DFT results

Task: estimate the r²SCAN result for orthorhombic Sc₃Au₂Zn₉ (Immm, orthorhombic).
Answer: volume 16.6 A^3/atom

Q: What does r²SCAN give for tetragonal Y₄ZnIn₃ (P4/mmm, tetragonal)?
A: The volume is 25.4 A^3/atom.

Task: estimate the r2SCAN+rVV10 result for SrCeAs2 (P63/mmc).
Answer: volume 28.4 A^3/atom

Q: What does r2SCAN+rVV10 give for triclinic C₉H₁₀HoN₃O₉ (P1̄, triclinic)?
A: The volume is 9.7 A^3/atom.

Q: What does r2SCAN+U give for monoclinic Ca₂MnPaO₆ (P2₁/c, monoclinic)?
A: The volume is 13.3 A^3/atom.

Q: What does r²SCAN give for β-Au₇Ga₂?
A: The volume is 17.2 A^3/atom.
When Au7Ga2 (P-62m) is measured, the volume is 16.75 Å³/atom (diffraction).

Q: What does r²SCAN give for triclinic Au₄SiSb (P1̄, triclinic)?
A: The volume is 20.4 A^3/atom.

Task: estimate the r²SCAN result for monoclinic Ca₃Zn₂Ge₂ (C2/m, monoclinic).
Answer: volume 23.3 A^3/atom

Q: What does r2SCAN+rVV10 give for monoclinic NaPb₂YBr₈ (P2/m, monoclinic)?
A: The volume is 33.8 A^3/atom.

Q: What does r²SCAN give for TiRhPdPt (Pmmm)?
A: The volume is 14.5 A^3/atom.

Q: What does r2SCAN+U give for monoclinic Cs₃NaPu₂I₉ (C2/m, monoclinic)?
A: The volume is 49.1 A^3/atom.

Task: estimate the r²SCAN result for Y6Ag5In (Cmmm).
Answer: volume 24.4 A^3/atom

Task: estimate the r²SCAN result for monoclinic La₃In₂Al₂ (C2/m, monoclinic).
Answer: volume 29.8 A^3/atom

Task: estimate the r²SCAN result for hexagonal ZrZnAl (P6₃/mmc, hexagonal).
Answer: volume 17.4 A^3/atom

Task: estimate the r²SCAN result for orthorhombic Rb₅Cd₂Tl₁₁ (Amm2, orthorhombic).
Answer: volume 36.8 A^3/atom

Task: estimate the r²SCAN result for cubic Rb₄SrU₃O₁₂ (Im3̄m, cubic).
Answer: volume 16.9 A^3/atom